monoclinic ordered Hf0.5Ti0.5O2 in Pc, (010) plane strained biaxially by -0.5% by DFT-PBEsol → mean atomic volume 10.5 Å³ per atom
BaSrTi2O6 in Amm2, +2.4% biaxial strain in the (001) plane by DFT-HSE06 → computed bandgap 3.50 eV; vs measured: Ba0.5Sr0.5TiO3 (alloy, Pm-3m): optical gap 3.2 eV (film, spin-coated at 8000 rpm on Si, annealed at 850 C, Tauc plot from reflectance)
trigonal HfSiC2 in P3m1 by PBE0@PBE → computed direct band gap 2.659 eV
hcp Al in P6_3/mmc by DFT-PBEsol → mean atomic volume 16.3 Å³ per atom; vs measured: Al (Fm-3m): volume 16.60 Å³/atom (diffraction)
MnZnO2 in Pmc21 by PET-OMat-S (machine-learned potential) → min. optical phonon freq. at Γ (imag. as negative) 87.68 cm-1
Ge4S7Se in P3m1, +1% biaxial strain in the (0001) plane by PBE+D3(BJ) → strain energy per atom 1.862 meV per atom, mean in-plane stress (negative in compression) 1.476 GPa
B27-TiB by CHGNet 0.3.0 (machine-learned potential) → mean atomic volume 10.7 Å³ per atom; vs measured: volume 10.67 Å³/atom (diffraction)
orthorhombic FeNi2 in Cmmm by DFT-PBEsol → total magnetic moment per atom 1.35 Bohr magnetons per atom; vs measured: FeNi2 (alloy, Fm-3m): saturation moment per atom 1.444 μB (2 K, SQUID)
TaWCN in P3m1 by DFT-r2SCAN → density 15.14 g/cm³, mean NN distance 2.209 angstrom, lattice parameter a 2.920 angstrom, lattice constant c 17.42 angstrom, ⟨d_NN⟩ (W site, 6-fold coordination) 2.206 angstrom
tetragonal ordered Rb0.5Na0.5TaO3 in P4/mmm by DFT-PBE (remark: doubtful) → electron effective mass 0.41 m_e
tetragonal NiCuAl2 in P4/mmm by DFT-PBEsol → Θ_D (elastic) 490.6 K
orthorhombic HfTaSi in Pnma by DFT-r2SCAN → density of states within about 0.4 eV of the Fermi energy 0.473 states/eV per atom
WNbSe4 in P-6m2 by rev-vdW-DF2 → E_form -0.70 eV per atom
monoclinic ScYN2 in C2/m by PET-OMAD-S (machine-learned potential) → E_form -1.93 eV per atom
orthorhombic HfNbC2 in Imma by DFT-PBE → density 10.35 g/cm³, mean NN distance 2.268 angstrom, lattice parameter a 6.443 angstrom, unit-cell parameter b 9.122 angstrom, lattice constant c 6.451 angstrom
L12 Ag3Mg by DFT-PBE → computed bandgap 0.00 eV
SrTiO3 in P4/mbm, +1.6% biaxial strain in the (110) plane by rigid-ion Morse (force field) → mean atomic volume 12.3 Å³ per atom; vs measured: unstrained SrTiO3 (Pm-3m): volume 11.91 Å³/atom (diffraction)
trigonal MgCuZnO3 in P3m1 by DFT-PBEsol → density of states within about 0.2 eV of the Fermi energy 0.528 states/eV per atom, spin polarisation of the electronic states near the Fermi level -35.62 %, modulus of rigidity (Hill average) 34.19 GPa, E_Hill 94.70 GPa, elastic tensor component C11 211.0 GPa, elastic tensor component C12 118.3 GPa
ZnAl2SnN4 in Pm by HSE06@PBE → computed direct band gap 2.190 eV
InF3 in Pm-3m by TASK → computed direct band gap 7.050 eV; vs measured: InF3 (R-3c): band gap 8.2 eV
InTe in P63/mmc by PET-OMAD-S+D3(BJ) (machine-learned potential) → min. optical phonon freq. at Γ (imag. as negative) 20.41 cm-1
tetragonal ordered Zr0.5Hf0.5S2 in P-4m2 by MACE-MPA-0 (machine-learned potential) → E_form -1.30 eV per atom
trigonal ordered Ge0.75Si0.25 in P3m1, +2.4% equibiaxial strain in (0001), other strain components zero by DFT-PBEsol (remark: without LO-TO splitting) → highest Γ-point phonon frequency 377 cm-1
VReS4, sheet, +1.5% uniaxial strain along a shortest lattice vector by DFT-PBE → electron affinity χ 4.60 eV